How well do first-principles methods describe B6P (R-3m)?

Poisson's ratio
- calculated, r2SCAN: 0.13
- experiment: 0.11 (polycrystal, derived from nanoindentation modulus and X-ray bulk modulus)

Density
- calculated, HSE06+D3: 2.68 g/cm³
- calculated, PBEsol: 2.622 g/cm³
- calculated, PBE: 2.59 g/cm³
- calculated, HSE06: 2.63 g/cm³
- calculated, r2SCAN: 2.61 g/cm³
- calculated, r²SCAN+rVV10: 2.61 g/cm³
- experiment: 2.6 g/cm³ (rhombohedral)
- experiment: 2.597 g/cm³ (boron carbide type, 300 K, X-ray)

Band gap
- calculated, PBEsol: 2.39 eV
- calculated, LDA: 2.44 eV
- calculated, HSE06+D3: 3.29 eV
- calculated, vdW-DF-cx: 2.41 eV
- calculated, LC-ωPBE, on the r²SCAN structure: 7.76 eV
- calculated, r²SCANh, on the r²SCAN structure: 3.19 eV
- calculated, r2SCAN: 2.67 eV
- calculated, GW (G0W0@r²SCAN): 3.36 eV
- calculated, r²SCAN0, on the r²SCAN structure: 3.98 eV
- calculated, r²SCAN0: 4.04 eV
- calculated, HSE06: 3.22 eV
- calculated, PBE: 2.48 eV
- calculated, MVS: 2.76 eV
- calculated, vdW-DF-C09: 2.45 eV
- experiment: 3.4 eV (rhombohedral, 298 K, indirect)